formula	symmetry	system	functional	result	lab value
MgFeVO5	No. 15	-	r²SCAN	maximum local magnetic moment 3.80 Bohr magnetons; volume magnetization μ_0M 0.00 T; energy of the lowest non-ferromagnetic order relative to the ferromagnetic state -157 meV per magnetic atom	-
LuHf2TaO8	P1	-	HSE06	calculated band gap E_g 5.04 eV	-
Fe5O8	No. 12	-	r2SCAN+U	net spin moment 0.31 μB/atom	-
Na7Sb6S13	No. 148	element: Sb	r2SCAN+rVV10	site-to-site spread in ¹²¹Sb Mössbauer isomer shift (max − min) 0.00 mm/s; quadrupolar coupling at the ¹²¹Sb nucleus 4.89 mm/s	-
Zn2FeTaO6	R3	-	r²SCAN	ΔH_f -2.12 eV atom⁻¹	-
KCaBi	P4/nmm	start: HSE06	GW (G0W0 from HSE06)	calculated band gap E_g 1.96 eV	-
Re3Al2	I4/mmm	-	r²SCAN	net spin moment 0.15 μB/atom	-
Cs2ZrWN4	No. 82	-	PBE	calculated minimum vertical gap between the valence and conduction bands 2.08 eV	-
Rb3(OH)3·2H2O	No. 1	-	r2SCAN+rVV10	mean atomic volume 12.1 Å^3/atom	-
LiMnWCl6	C2	-	r2SCAN+U	mean atomic volume 23.5 Å^3/atom	-
NaEuTiO4	Cmcm	-	r²SCAN	maximum local magnetic moment 5.93 Bohr magnetons; volume magnetization μ_0M 0.69 T; energy of the lowest non-ferromagnetic order relative to the ferromagnetic state 2 meV per magnetic atom	-
MgAlCrO4 spinel	No. 74	double counting: following, kelvin: 600	PBEsol+DMFT at 600 K, paramagnetic	calculated energy gap of the paramagnetic state from dynamical mean-field theory 3.2 eV; largest persistent on-site moment along one axis in the paramagnetic DMFT solution 2.9 Bohr magnetons; largest DMFT instantaneous on-site magnetic moment (z component) 3.08 Bohr magnetons	-
ScZrP	No. 62	-	r²SCAN	net spin moment 0.00 μB/atom	-
Gd5TiCo2	I4/mcm	-	PBE	ΔH_f 0.04 eV atom⁻¹	-
BeGa2S4	Pnma	-	r2SCANh	ΔH_f -0.91 eV atom⁻¹	-
thiospinel CuIr2S4	No. 227	-	PBE	mean atomic volume 17.4 Å^3/atom	volume 17.05 Å³/atom (295 K, diffraction)